With LDA, we obtain for CsRb3Ni2O4 (space group Amm2) a maximum site-projected spin moment of 1.106 μ_B.
Calculations on AlB2-type MnB2 (+2.25% shear strain between [0001] and [11-20]) with r²SCAN (remark: doubtful: the result may have an error that comes from the set-up or the analysis) yield a maximum site-projected spin moment of 2.984 μ_B. When unstrained MnB2 (P6/mmm) is measured, the ordered moment is 2.6 μB (for Mn, by neutron diffraction).